Simulation summary

Within r²SCAN, AlCu (P6₃/mmc, #194) is found to have a unit-cell edge length a of 2.742 angstrom and a c-axis lattice parameter of 8.110 angstrom.

PbSnSe₂Te (R3m, #160) was studied in rVV10, where its unit-cell edge length a equals 4.216 angstrom and its c-axis lattice parameter equals 29.52 angstrom.

Within GGA-PBE, an Al substitutional on Ge (site 7 of 9) in Ge₃C (Cm, #8) (11.1% Al) is found to have a unit-cell edge length a of 12.18 angstrom, a cell parameter along the b axis of 3.487 angstrom, a c-axis lattice parameter of 10.84 angstrom, a mean distance between the dopant and the closest atom of 2.000 angstrom and a relative change in volume per atom of -1.835 %.

Within GGA-PBEsol, a vanadium substitutional on Ti in Ti₂MnCo (Fm3̄m, #225) (1 in 16) is found to have a unit-cell edge length a of 5.842 angstrom, an average of the 8 shortest interatomic distances from the doping site of 2.498 angstrom and a relative change in volume per atom of -0.540 %.

Within r²SCAN, a sheet of NaOH is found to have a unit-cell edge length a of 4.294 angstrom and a thickness d from the bottommost to the topmost atom of 3.642 angstrom.

Within GGA-PBE, CuSe2 (Pnnm) is found to have a unit-cell edge length a of 5.061 angstrom, a cell parameter along the b axis of 6.227 angstrom and a c-axis lattice parameter of 3.813 angstrom. In the lab, it shows a = 5.103, b = 6.292, c = 3.812 Å (diffraction, on the paper's own axes).

Within GGA-PBE, AgCuZn2 (P4/mmm) is found to have a unit-cell edge length a of 3.014 angstrom, a c-axis lattice parameter of 6.431 angstrom, a density of 8.588 g/cm³, a mean nearest-neighbor separation of 2.621 angstrom and a separation of the closest pair of atoms of 2.569 angstrom.

Within GGA-PBE, I substituting for Se in RuSe2 (Pnnm) (6.25% I) is found to have a unit-cell edge length a of 4.990 angstrom, a cell parameter along the b axis of 6.051 angstrom, a c-axis lattice parameter of 3.809 angstrom, an average of the 4 shortest interatomic distances from the doping site of 2.659 angstrom and a relative change in volume per atom of 2.717 %.

SrSnN₂ (P4/nmm, #129) was studied in GGA-PBE, where its unit-cell edge length a equals 4.020 angstrom, its c-axis lattice parameter equals 8.488 angstrom, its density equals 5.672 g/cm³, its mean nearest-neighbor separation equals 2.192 angstrom and its separation of the closest pair of atoms equals 2.053 angstrom.

A Zn substitutional on Al (next to 8 Al, 1 Co and 4 Ti) in Ti₂CoAl₃ (P4mm, #99) (8.33% Zn) was studied in GGA-PBEsol, where its unit-cell edge length a equals 2.855 angstrom, its c-axis lattice parameter equals 10.57 angstrom, its average of the 13 shortest interatomic distances from the doping site equals 2.818 angstrom and its relative change in volume per atom equals -0.371 %.

Within GGA-PBEsol, B substituting for Si in SiCO4 (C2221) (1 in 4) is found to have a unit-cell edge length a of 6.200 angstrom, a cell parameter along the b axis of 6.201 angstrom, a c-axis lattice parameter of 6.078 angstrom, an average of the 4 shortest interatomic distances from the doping site of 1.471 angstrom and a relative change in volume per atom of -4.542 %.

Al substituting for Ti (site 4 of 4) in TiO2 (C2) (12.5% Al) was studied in GGA-PBE, where its unit-cell edge length a equals 8.738 angstrom, its cell parameter along the b axis equals 13.63 angstrom, its c-axis lattice parameter equals 5.595 angstrom, its average of the 4 shortest interatomic distances from the doping site equals 1.765 angstrom and its relative change in volume per atom equals 0.622 %.

Within PBE+D3(BJ), WMoSe4 (Pmma) is found to have a unit-cell edge length a of 12.76 angstrom, a cell parameter along the b axis of 3.279 angstrom, a c-axis lattice parameter of 5.680 angstrom, a density of 8.325 g/cm³, a mean nearest-neighbor separation of 2.529 angstrom and an average layer-to-layer distance of 6.380 angstrom.

A H substitutional on F in rutile magnesium difluoride (P4₂/mnm, #136) (1 in 16) was studied in GGA-PBEsol, where its unit-cell edge length a equals 4.634 angstrom, its c-axis lattice parameter equals 3.060 angstrom, its average of the 3 shortest interatomic distances from the doping site equals 1.973 angstrom and its relative change in volume per atom equals -0.285 %.

Within GGA-PBE, a S substitutional on P (site 1 of 5) in GaAl₅P₅As (Cm, #8) (20% S) is found to have a unit-cell edge length a of 16.86 angstrom, a cell parameter along the b axis of 3.946 angstrom, a c-axis lattice parameter of 7.841 angstrom, an average of the 4 shortest interatomic distances from the doping site of 2.422 angstrom and a relative change in volume per atom of -0.811 %.

Within LDA, a C substitutional on N (site 2 of 2) in wurtzite-derived magnesium germanium nitride (6.25% C) is found to have a unit-cell edge length a of 5.453 angstrom, a cell parameter along the b axis of 6.590 angstrom, a c-axis lattice parameter of 5.177 angstrom, an average of the 4 shortest interatomic distances from the doping site of 2.023 angstrom and a relative change in volume per atom of 1.077 %.

Within PBE+D3(BJ), a Sn substitutional on Ga (site 1 of 4) in Ga₄TeSe₂S (P3m1, #156) (6.25% Sn) is found to have a unit-cell edge length a of 3.847 angstrom, a c-axis lattice parameter of 15.81 angstrom, an average of the 4 shortest interatomic distances from the doping site of 2.657 angstrom and a relative change in volume per atom of 0.967 %.

Within GGA-PBEsol, In substituting for Si in 2H-SiC (P63mc) (1 in 18) is found to have a unit-cell edge length a of 3.098 angstrom, a c-axis lattice parameter of 5.109 angstrom, an average of the 4 shortest interatomic distances from the doping site of 2.132 angstrom and a relative change in volume per atom of 2.673 %.

An Y substitutional on Zr in Hf₂ZrS₃Se₃ (P3m1, #156) (1 in 4) was studied in PBE+D3(BJ), where its unit-cell edge length a equals 3.686 angstrom, its c-axis lattice parameter equals 17.64 angstrom, its average of the 6 shortest interatomic distances from the doping site equals 2.719 angstrom and its relative change in volume per atom equals 0.238 %.

Within PBE+D3(BJ), a Cl substitutional on Se (site 2 of 3) in Ga₄TeSe₃ (P3m1, #156) (1 in 12) is found to have a unit-cell edge length a of 3.871 angstrom, a c-axis lattice parameter of 16.06 angstrom, an average of the 3 shortest interatomic distances from the doping site of 2.587 angstrom and a relative change in volume per atom of 0.115 %.

Within GGA-PBE, a Sb substitutional on S in rock salt europium sulphide (25% Sb) is found to have a unit-cell edge length a of 6.042 angstrom, an average of the 6 shortest interatomic distances from the doping site of 3.021 angstrom and a relative change in volume per atom of 10.99 %.

BaSrTi2O6 (R3m) was studied in GGA-PBEsol, where its unit-cell edge length a equals 5.578 angstrom, its c-axis lattice parameter equals 13.70 angstrom, its density equals 5.624 g/cm³, its mean nearest-neighbor separation equals 2.059 angstrom and its average distance from Ti to its 6 nearest neighbors equals 1.977 angstrom.

Within GGA-PBE, HfVO₄ (I4₁md, #109) is found to have a unit-cell edge length a of 6.683 angstrom, a c-axis lattice parameter of 6.132 angstrom, a density of 7.118 g/cm³, a mean nearest-neighbor separation of 1.952 angstrom and a separation of the closest pair of atoms of 1.915 angstrom.

A Sn substitutional on Ga in In₃GaSe₄ (P3m1, #156) (1 in 4) was studied in PBE+D3(BJ), where its unit-cell edge length a equals 3.992 angstrom, its c-axis lattice parameter equals 16.59 angstrom, its average of the 4 shortest interatomic distances from the doping site equals 2.754 angstrom and its relative change in volume per atom equals 1.598 %.